Compound; Space group; Case; Functional; Result; measured
cubic Ca3SiO5 (tricalcium silicate); P-43m; -; HSE06; conduction-band effective mass 0.44 mₑ; -
TeS2; C2; -; HSE06+D3; theoretical lowest direct bandgap 2.773 eV; -
tetragonal Mg2SnSe4; I-42m; at the lattice parameters of Mg2GeSe4; HSE06; theoretical energy band gap 2.7 eV; -
CdI2-type hafnium disulfide; -; shear strain of +1.5% between the [1-100] and [11-20] directions; HSE06+D3(BJ); theoretical energy band gap 1.8 eV; unstrained HfS2 (1T octahedral layered, P-3m1): band gap 1.96 eV